Computed values

compound  symmetry  system  functional  remark  result  observed
In6PAs3Sb2  P3m1  -2.4% biaxial strain in the (0001) plane  GGA-PBE  -  calculated band gap 0.0 eV  -
In2S3  Cc  -  PET-OMAD-S+D3(BJ) (machine-learned potential)  -  mean atomic volume 23 Å³/atom  In2S3 (R-3c): volume = 21.83 Å³/atom (diffraction)
tetragonal ordered Ba₀.₅Ca₀.₅SnO₃  P4/mmm  -  HSEsol  -  calculated Eg^dir 3.625 eV  -
HTaO3  R-3c  -  LDA  doubtful: it includes the strain energy of another functional's geometry  formation energy per atom -2.5 eV per atom  -
CdI2-type titanium ditelluride  -  under 1 GPa  PBE+D3(BJ)  -  mean atomic volume 25 Å³/atom  TiTe2 (P-3m1) at ambient pressure: volume = 26.76 Å³/atom (diffraction)
Mn3SnN  R-3m  -  MACE-MPA-0 (machine-learned potential)  doubtful  mean atomic volume 12 Å³/atom  -
Sn4Se5S3  Cm  +1% uniaxial strain along [100], other dimensions held  r2SCAN+D3(BJ)  doubtful  harmonic average of the effective mass of holes over crystal directions 0.744 m0  -
orthorhombic ordered Zr₀.₂₅Ti₀.₇₅O₂  C222  +1.5% strain applied along the [010] axis  r2SCAN+rVV10  -  calculated Eg^dir 2.716 eV  -